Simulation summary

Crystal, Space group, Method, Atomic volume [A^3/atom], lab value
intermetallic Ti₅Cu₂Ni, I4/mmm, MACE-MPA-0 (machine-learned potential), 14.6, -
chromium tetraboride (CrB₄), Pnnm, OFR2, 7.3, "CrB4 (Immm): volume 7.48 Å³/atom (293 K, diffraction)"